First-principles data

With PET-OMat-S (machine-learned potential), we obtain for SrY$_3$Mg$_4$ (P4/mmm) a frequency of the lowest Γ-point optical mode (negative values denote imaginary frequencies) of 41.22 cm-1. Calculations on CuNi$_5$Sb$_2$ (I4/mmm) with rMS-RPBEl yield a DOS near E$_F$ (about ±0.2 eV) of 0.909 states/eV per atom. In the lab, C3H9Br2IS (C2/c) shows a volume of 15.46 Å³/atom (293 K, diffraction). Calculations on C$_3$H$_9$Br$_2$IS (C2/c) with rev-vdW-DF2 yield a volume of 14.9 Å^3/atom. With DFT-HSE06, we obtain for La$_2$Au$_2$Cu (C2/m) a volume of 25.0 Å^3/atom. With DFT-r2SCAN, we obtain for RbMg$_4$P$_3$ (R$\bar{3}$m) an E$_{form}$ of -0.78 eV per atom. Calculations on Al8Sb7As (Fmm2) with DFT-r2SCAN yield a volume of 28.6 Å^3/atom. With DFT-HSE06, we obtain for ScBi2SeS3Cl (Cm) (+0.75% biaxial strain in the (001) plane) a calculated E$_{gap}$ of 2.54 eV. Calculations on C$_{30}$H$_{15}$IN$_9$ (P1) with r2SCAN+D3(BJ) yield a net spin moment of 0.02 Bohr magnetons per atom. With PBEsol+DMFT, we obtain for ReS4V (R3m, No. 160) a largest long-lived d-shell local moment in the paramagnetic state of 0.401 μB, a largest equal-time local magnetic moment of any d shell of 1.826 μB and an effective mass enhancement of 1.122. With PBEsol+DMFT, we obtain for TaMoCo$_5$Pt (P4/mmm) a largest long-lived d-shell local moment in the paramagnetic state of 0.307 μB, a largest equal-time local magnetic moment of any d shell of 1.768 μB and an effective mass enhancement of 1.539. Calculations on CuPt$_2$NiAl$_4$ (Cmmm) with DFT-PBEsol yield an E$_{form}$ of -0.71 eV per atom. With DFT-HSE06, we obtain for LuNiO3 (Pnma) (+2.25% shear strain between [010] and [100]) a calculated E$_{gap}$ of 0.00 eV. Calculations on Cu2MnSiSSe3 (Cm) with DFT-PBEsol yield an E$_{form}$ of -0.35 eV per atom. Calculations on LuSc$_5$Se$_4$P$_4$ (P$\bar{1}$) with MACE-MPA-0 (machine-learned potential) (remark: without LO-TO splitting) yield a top zone-centre optical mode of 309 cm-1. With PET-OMat-S (machine-learned potential), we obtain for Hf$_4$ZrNi$_5$ (P4/mmm) a frequency of the lowest Γ-point optical mode (negative values denote imaginary frequencies) of 30.44 cm-1. With DFT (LDA), we obtain for CaB2O4 (Cccm) an effective mass of electrons of 1.09 m_0. Calculations on Pb2FeNbO6 (Fm-3m) (+2.4% uniaxial strain along [110]) with DFT-HSE06 (remark: not the ground state) yield a volume of 12.8 Å^3/atom. Calculations on CrSCl (chromium sulfide chloride) (Pmmn) (biaxially strained by +1% in the (001) plane) with r2SCAN+rVV10 (remark: doubtful) yield an effective mass of electrons of 0.45 m_0. Calculations on CuIn$_5$S$_4$Se$_4$ (P$\bar{4}$2m) with DFT-r2SCAN (remark: without LO-TO splitting) yield a top zone-centre optical mode of 350 cm-1. With DFT-PBEsol, we obtain for MnGe (manganese monogermanide) (P6/mmm) a DOS near E$_F$ (about ±0.2 eV) of 0.714 states/eV per atom, a degree of spin polarisation around E$_F$ of 27.19 %, a G$_{Hill}$ of 91.26 GPa, an E$_{Hill}$ of 225.0 GPa, an elastic tensor component C$_{11}$ of 258.1 GPa and an elastic tensor component C$_{12}$ of 82.62 GPa. Calculations on MgZnS$_2$ (P3m1) with DFT (LDA) yield a volume of 20.7 Å^3/atom. With DFT-PBEsol, we obtain for BaSrAu$_2$O$_8$ (P1) a calculated E$_{gap}$ of 0.65 eV. With DFT-HSE06, we obtain for Cs$_2$Cu$_2$HfSe$_4$ (P2) (ordered, space group C222, 100% unlike pairs) a volume of 29.3 Å^3/atom. Calculations on ScNi$_3$Ga$_2$ (P6$_3$/mmc) with DFT (LDA) yield a calculated E$_{gap}$ of 0.00 eV.